DFT results

Ni7Ge2Si2 in P3m1, no. 156 by PET-OMat-S (machine-learned potential) (remark: without LO-TO splitting) -> highest-frequency Γ mode without LO–TO splitting 384 cm⁻¹
alpha-cristobalite silica by LDA (remark: without LO-TO splitting) -> highest-frequency Γ mode without LO–TO splitting 1188 cm⁻¹; vs measured: highest zone-centre phonon = 1196 cm⁻¹ (powder, infrared spectroscopy)
Li2PbNP in P4/mmm, no. 123 by RPBE (remark: without LO-TO splitting) -> highest-frequency Γ mode without LO–TO splitting 566 cm⁻¹
ErVC2 in R-3m, no. 166 by SevenNet-0 (machine-learned potential) (remark: without LO-TO splitting) -> highest-frequency Γ mode without LO–TO splitting 634 cm⁻¹
Ta2W3NbC6 in Cm, no. 8 by PET-OMat-S (machine-learned potential) (remark: without LO-TO splitting) -> highest-frequency Γ mode without LO–TO splitting 628 cm⁻¹
TiSiO4 in P321 by MACE-MPA-0 (machine-learned potential) (remark: without LO-TO splitting) -> highest-frequency Γ mode without LO–TO splitting 1123 cm⁻¹
RbAgO in P4/nmm, no. 129 by PBEsol (remark: without LO-TO splitting) -> highest-frequency Γ mode without LO–TO splitting 572 cm⁻¹
K2ZrMoO6 in P4/mmm by PBE (remark: without LO-TO splitting) -> highest-frequency Γ mode without LO–TO splitting 767 cm⁻¹